Computed values

In experiments on undoped Al2O3 (α, R-3c), the band gap is 8.7 eV (single crystal).
Task: estimate the DFT-r2SCAN result for a Fe-on-Al substitution in alpha-aluminum(III) oxide (1 in 16) (remark: doubtful: two programs disagree under PBEsol).
Answer: calculated largest spacing between adjacent energy levels near the Fermi level 2.635 eV and calculated ε(lowest unoccupied) − ε(highest occupied) 2.052 eV

Task: estimate the WC result for I substituting for Cl in a sheet of TlOCl (1 in 8).
Answer: calculated largest spacing between adjacent energy levels near the Fermi level 1.183 eV and calculated ε(lowest unoccupied) − ε(highest occupied) 1.183 eV

Task: estimate the optB88-vdW result for Na3Ca3InP4 (P6_3mc, hexagonal).
Answer: calculated largest spacing between adjacent energy levels near the Fermi level 0.943 eV and calculated ε(lowest unoccupied) − ε(highest occupied) 0.943 eV

When Cd0.25Zn0.75S (alloy, P63mc) is measured, the band gap is 3.2 eV (film, optical absorption).
Task: estimate the DFT-HSE06 result for a Sb-on-Zn substitution (site 1 of 2) in CdZn3S4 (P-4m2, tetragonal) (1 in 12) (remark: doubtful).
Answer: calculated largest spacing between adjacent energy levels near the Fermi level 0.814 eV

Q: What does DFT-r2SCAN give for a neutral H vacancy in LiH3N3C3O3Cl (R3m) (28-atom cell)?
A: The calculated largest spacing between adjacent energy levels near the Fermi level is 3.111 eV and the calculated ε(lowest unoccupied) − ε(highest occupied) is 1.443 eV.

Task: estimate the DFT-HSE06 result for a neutral B monovacancy (site 2 of 5) in Ga2AlB5N8 (Pm, monoclinic) (32-atom cell).
Answer: calculated largest spacing between adjacent energy levels near the Fermi level 2.706 eV, calculated ε(lowest unoccupied) − ε(highest occupied) 1.157 eV, total magnetization of the cell 1 μ_B and largest local magnetic moment (spin contribution) 0.493 μ_B

Q: What does PBE0 give for an Ag-on-Na substitution (6-fold site) in Fr2Na3I5 (C2/m, monoclinic) (1 in 9)?
A: The calculated largest spacing between adjacent energy levels near the Fermi level is 4.445 eV and the calculated ε(lowest unoccupied) − ε(highest occupied) is 4.445 eV.

As measured, LaTaN2O (C2/m) has a band gap of 1.99 eV (powder, diffuse reflectance).
Q: What does DFT-r2SCAN give for LaTaN2O (Pbcm)?
A: The calculated largest spacing between adjacent energy levels near the Fermi level is 1.678 eV and the calculated ε(lowest unoccupied) − ε(highest occupied) is 1.678 eV.

Measurements on MgGeO3 (Pbca) find an optical gap of 5.68 eV (polycrystal, 295 K, diffuse reflectance).
Q: What does rSCAN give for magnesium metagermanate ilmenite?
A: The calculated largest spacing between adjacent energy levels near the Fermi level is 4.771 eV and the calculated ε(lowest unoccupied) − ε(highest occupied) is 4.771 eV.

Q: What does vdW-DF give for Bi substituting for Ge (site 1 of 2) in Ge (P43212) (1 in 48)?
A: The calculated largest spacing between adjacent energy levels near the Fermi level is 0.365 eV and the calculated ε(lowest unoccupied) − ε(highest occupied) is 0.000 eV.

Task: estimate the DFT-HSE06 result for a P-on-C substitution (site 2 of 3) in GaSi3C3N (Pm, monoclinic) (1 in 12).
Answer: calculated largest spacing between adjacent energy levels near the Fermi level 3.261 eV and calculated ε(lowest unoccupied) − ε(highest occupied) 0.000 eV

Q: What does B1WC give for a neutral O monovacancy (next to 3 Mg and 1 Sn) in Mg3CdSn2O8 (Imm2, orthorhombic) (28-atom cell)?
A: The calculated largest spacing between adjacent energy levels near the Fermi level is 2.285 eV and the calculated ε(lowest unoccupied) − ε(highest occupied) is 2.285 eV.

Q: What does DFT-HSE06 give for a neutral Sb-on-As antisite defect (site 6 of 6) in Ga5Al2As6Sb (Cm, monoclinic) (42-atom cell)?
A: The calculated largest spacing between adjacent energy levels near the Fermi level is 0.692 eV and the calculated ε(lowest unoccupied) − ε(highest occupied) is 0.692 eV.

Q: What does DFT-HSE06 give for GeSi2 (Fmmm)?
A: The calculated largest spacing between adjacent energy levels near the Fermi level is 0.636 eV and the calculated ε(lowest unoccupied) − ε(highest occupied) is 0.636 eV.

Task: estimate the r2SCANh result for Fe substituting for Pt in K3PtH5 (P4/mbm) (1 in 4).
Answer: calculated largest spacing between adjacent energy levels near the Fermi level 2.702 eV, calculated ε(lowest unoccupied) − ε(highest occupied) 2.702 eV, total magnetization of the cell 2 μ_B and largest local magnetic moment (spin contribution) 2.040 μ_B

Q: What does DFT (LDA) give for a neutral native S interstitial in Al2SSe2 (Imm2, orthorhombic) (45-atom cell)?
A: The calculated largest spacing between adjacent energy levels near the Fermi level is 1.991 eV and the calculated ε(lowest unoccupied) − ε(highest occupied) is 1.991 eV.